DFT results

LaBaO$_{2}$I (space group I4mm) by MACE-MPA-0 (machine-learned potential) → atomic volume 26.6 Å³/atom
NiIr$_{4}$ (space group C2/m) by DFT-PBEsol → atomic volume 13.4 Å³/atom
Ni$_{5}$Rh$_{6}$ (space group P-1) by DFT-PBEsol → atomic volume 12.2 Å³/atom
ZrTe (space group P4/nmm) by r²SCAN+D3(BJ) → atomic volume 25.1 Å³/atom [observed: ZrTe (P-6m2): volume = 23.68 Å³/atom (diffraction)]
AuNa$_{5}$Br$_{3}$Cl (space group Cm) by DFT-HSE06 → atomic volume 26.3 Å³/atom
Ru$_{5}$NbSi$_{4}$ (space group P4/mmm) by DFT-r2SCAN → atomic volume 13.0 Å³/atom
Al$_{3}$Zr$_{5}$ (space group Fmmm) by DFT-PBEsol → atomic volume 19.7 Å³/atom
AgMg$_{2}$F$_{5}$ (space group Cmcm) by DFT (LDA) → atomic volume 11.9 Å³/atom
LaLu3O6 (space group Cm) by MACE-MPA-0 (machine-learned potential) → atomic volume 13.9 Å³/atom
Ti$_{3}$N$_{4}$ (space group Pnma) by DFT-r2SCAN → atomic volume 10.0 Å³/atom
MnS2Se2Y2 (space group Imma) by PET-OMat-S (machine-learned potential) → atomic volume 26.0 Å³/atom
Mg2SbAsTe4Br2 (space group Cm) by AM05 → atomic volume 31.2 Å³/atom
LaFeAl4 (space group Pmma) by SevenNet-l3i5 (machine-learned potential) → atomic volume 18.2 Å³/atom
Al$_{3}$Ti$_{9}$CN$_{2}$ (space group P-3m1) by DFT-PBEsol → atomic volume 13.8 Å³/atom
MgHfPd2 (space group Cmmm) by DFT-r2SCAN → atomic volume 17.4 Å³/atom
LiInSe2 (space group R-3m) by CHGNet 0.3.0 (machine-learned potential) → atomic volume 22.0 Å³/atom